Computed values

| compound | space group | case | measured | theory | remark | result |
|---|---|---|---|---|---|---|
| Hf2Sn | I4/mmm | using the Ti2Sn cell parameters | - | GGA-PBEsol | - | bulk resistivity × MFP, basal plane 30.13 10⁻¹⁶ Ω m²; out-of-plane (c-axis) ρλ product 17.91 10⁻¹⁶ Ω m² |
| BaLa2SnO6 | R3 | - | - | PET-MAD-S 1.6 (machine-learned potential) | - | atomic volume 16.9 Å³ per atom |
| PtCl3I | C2/m | biaxially strained by -2.4% in the (001) plane | - | rVV10 | without LO-TO splitting | highest optical phonon frequency at Γ 300 cm^-1 |
| TaPdCu | P-6m2 | - | - | MACE-MPA-0 (machine-learned potential) | - | elastic stiffness c44 34.96 GPa; ν (Hill average) 0.351; longitudinal wave velocity of the polycrystalline aggregate 4.615 km/s; S-wave velocity of the polycrystalline material 2.209 km/s; Debye temperature derived from elastic moduli 299.6 K |
| NbMoGe2 | Imm2 | - | - | r²SCAN-L | - | atomic volume 17.2 Å³ per atom |
| Ga5NAs4 | R3m | - | - | GGA-PBEsol | - | DOS near E_F (about ±0.2 eV) 0.073 states/eV per atom |
| YScPt2Sb2 | P-4m2 | - | - | GGA-PBEsol | - | calculated band gap 0.61 eV |
| K3GeSe3 | C2/m | biaxially strained by -1.2% in the (010) plane | - | DFT-LDA | - | strain-induced change in total energy 1.355 meV atom⁻¹; ⟨σ_∥⟩ (tension positive) -0.648 GPa |
| AuCu2Zn | I-4m2 | - | - | HSE | - | formation energy -0.16 eV per atom |
| Y2PtCu | P4/mmm | - | - | N12 | - | atomic volume 20.5 Å³ per atom |
| Ti6SnPb | Amm2 | - | - | r²SCAN | - | DOS near E_F (about ±0.4 eV) 1.075 states/eV per atom; highest Gamma-point phonon wavenumber of the calculated cell 278.2 cm^-1; mixing enthalpy with respect to Cmcm Ti3Sn and Cmcm Ti3Pb 1.605 meV atom⁻¹ |
| Mg2SnS3O | Cm | shear strain of +3.6% between the [001] and [010] directions | - | r²SCAN+D3(BJ) | - | calculated min. direct gap 0.749 eV |
| tetragonal SiS2 | - | biaxially strained by +0.8% in the (110) plane | - | SOGGA11 | - | strain-induced change in total energy 0.308 meV atom⁻¹; ⟨σ_∥⟩ (tension positive) 0.398 GPa |
| Ta3B2S | P63/mmc | - | - | GGA-PBEsol | - | lattice constant a 3.296 angstrom; unit cell dimension c 16.67 angstrom; density ρ 12.64 g/cm³; average nearest-neighbour interatomic distance 2.294 angstrom |
| SiO2 | Pna21 | - | SiO2 (P3221): volume = 12.56 Å³/atom (298 K, diffraction) | r²SCAN | - | atomic volume 14.7 Å³ per atom |
| Al3N2P | I-4m2 | - | - | r²SCAN | - | lattice constant a 3.375 angstrom; unit cell dimension c 13.88 angstrom; density ρ 2.940 g/cm³; average nearest-neighbour interatomic distance 2.001 angstrom |